Computed values

- lithium fluoride (LiF) (Fm-3m, #225): GLLB-SC electron band mass 0.90 m0
- rock-salt scandium phosphide: HSE06 hybrid DFT computed band gap 0.00 eV [measured: band gap = 1.1 eV]
- B2NP (P3m1, #156): GFN1-xTB (tight binding) directionally averaged hole effective mass (harmonic mean) 0.366 m0, VRH shear modulus G 174.3 GPa, VRH Young's modulus 412.7 GPa, stiffness matrix element C11 435.3 GPa, stiffness matrix element C12 85.21 GPa
- rhombohedral barium titanate, uniaxial strain ∥ [0001]: +3%: DFT (PBEsol) (remark: without LO-TO splitting) highest phonon wavenumber at q = 0 (without LO–TO splitting) 546 cm-1 [measured: unstrained BaTiO3 (R3m): highest zone-centre phonon = 522 cm⁻¹ (single crystal, Raman scattering)]
- ordered ZnS0.5Te0.5 (P-4m2, #115), (001) plane strained biaxially by +3.6%: TASK directionally averaged hole effective mass (harmonic mean) 0.338 m0
- B2 PdCu (Pm-3m, #221): DFT (PBE) average Fermi velocity 3.775 10⁵ m/s
- CaZn2Sb2 (calcium zinc antimonide) (P-3m1, #164), external pressure of 1 GPa: DFT (PBEsol) density of states N(E) averaged over approximately E_F ± 0.2 eV 0.047 states/eV per atom
- NbSiC2 (P63mc, #186): PET-OMat-S (machine-learned potential) atomic volume 12.5 A^3/atom
- rutile SnO2 (P42/mnm), -1% biaxial strain in the (001) plane: rigid-ion Morse (force field) strain-induced change in total energy 3.070 meV atom⁻¹, mean in-plane normal stress in the tension-positive convention -4.191 GPa
- Ti2TaC3 (P-3m1): DFT (PBEsol) ρ_0λ along c 11.17 10⁻¹⁶ Ω m²
- YNiSb (yttrium nickel antimonide) (F-43m, #216), external pressure of 1 GPa: DFT (PBEsol) cell parameter a 6.251 Å, crystallographic density D_x 7.325 g/cm³, average distance from each atom to its closest neighbor 2.707 Å, minimum distance from Ni to its nearest neighbors 2.707 Å, longest Ni–neighbour distance in the first coordination sphere 2.707 Å, volume strain ε_V -0.939 % [measured: YNiSb (F-43m) at ambient pressure: a = 6.312 Å (diffraction)]
- HfMoN2 (hafnium molybdenum nitride) (P-6m2, #187): DFT (PBEsol) cell parameter a 2.976 Å, length of lattice vector c 5.511 Å, crystallographic density D_x 11.88 g/cm³, average distance from each atom to its closest neighbor 2.180 Å